- LiAu7O4 [C2/m]: MACE-MPA-0 (machine-learned potential) (remark: without LO-TO splitting) highest zone-center phonon 675 cm-1
- alpha-dirhodium trioxide, +2% biaxial strain in the (0001) plane: PBE (remark: without LO-TO splitting) highest zone-center phonon 567 cm-1
- ScInN2 [P3m1]: PBE (remark: without LO-TO splitting) highest zone-center phonon 548 cm-1
- Ba2TiNbO6 [P4/mmm]: SevenNet-0 (machine-learned potential) (remark: without LO-TO splitting) highest zone-center phonon 513 cm-1
- Ca2TiSnO6 [Pmm2]: r²SCAN (remark: without LO-TO splitting) highest zone-center phonon 804 cm-1
- InN [F-43m], +1.5% uniaxial strain along [110]: PET-OMat-S (machine-learned potential) (remark: without LO-TO splitting) highest zone-center phonon 433 cm-1 [experiment: InN (F-43m): highest zone-centre phonon 457 cm⁻¹ (film, Raman scattering)]
- hcp elemental cadmium: revPBE+D3(BJ) (remark: without LO-TO splitting) highest zone-center phonon 116 cm-1
- Na2MgSiO4 [C2221]: MACE-MPA-0 (machine-learned potential) (remark: without LO-TO splitting) highest zone-center phonon 908 cm-1
- TiCoCu2 [P4mm]: EAM (force field) (remark: doubtful: it relaxed to a cell whose proportions differ from the given one's by over 8%; without LO-TO splitting) highest zone-center phonon 262 cm-1
- ordered In0.8Ga0.2P [R3m]: PBEsol (remark: without LO-TO splitting) highest zone-center phonon 357 cm-1
- TaVS8 [P422]: PET-OMat-S (machine-learned potential) (remark: without LO-TO splitting) highest zone-center phonon 389 cm-1
- elemental silicon (Si) [C2/m], +2.4% uniaxial strain along [100]: Tersoff (force field) (remark: without LO-TO splitting) highest zone-center phonon 609 cm-1 [experiment: unstrained Si (diamond cubic, Fd-3m): highest zone-centre phonon 520 cm⁻¹ (single crystal, micro-Raman)]
- MnPd4 [I4/mmm]: PET-OMat-S (machine-learned potential) (remark: without LO-TO splitting) highest zone-center phonon 243 cm-1
- Ca2HgSb [Fm-3m]: LDA (remark: without LO-TO splitting) highest zone-center phonon 190 cm-1
- MgSc2C2 [P-6m2], -1% biaxial strain in the (0001) plane: PBE (remark: without LO-TO splitting) highest zone-center phonon 600 cm-1
- TiSnSe4, two-dimensional structure, -0.75% biaxial strain in its plane: PET-OMat-S (machine-learned potential) (remark: without LO-TO splitting) highest zone-center phonon 272 cm-1
- ferroelectric lithium metaniobate [R3c], -3% uniaxial strain along [1-100]: r²SCAN (remark: without LO-TO splitting) highest zone-center phonon 894 cm-1 [experiment: unstrained LiNbO3 (R-3): highest zone-centre phonon 738 cm⁻¹ (powder, Raman scattering)]
- molybdenum(IV) selenide (MoSe2), two-dimensional structure: LAK (remark: without LO-TO splitting) highest zone-center phonon 350 cm-1
- Mg4ZrSnSi2N8 [P1]: PET-OMat-S (machine-learned potential) (remark: without LO-TO splitting) highest zone-center phonon 811 cm-1
- hafnium(IV) sulfide (HfS2), two-dimensional structure, +1.5% biaxial strain in its plane: PBEsol (remark: without LO-TO splitting) highest zone-center phonon 321 cm-1
- ordered Ta0.5Nb0.5C [R-3m], at 6 GPa: PET-OMat-S (machine-learned potential) (remark: without LO-TO splitting) highest zone-center phonon 669 cm-1
- SrCaNCl [R3m], +3.6% biaxial strain in the (0001) plane, other dimensions held: PBE (remark: without LO-TO splitting) highest zone-center phonon 362 cm-1
- KLiNb2O6 [R3]: WC (remark: without LO-TO splitting) highest zone-center phonon 905 cm-1
- AuCu2 [Fd-3m]: PET-OMat-S (machine-learned potential) (remark: without LO-TO splitting) highest zone-center phonon 327 cm-1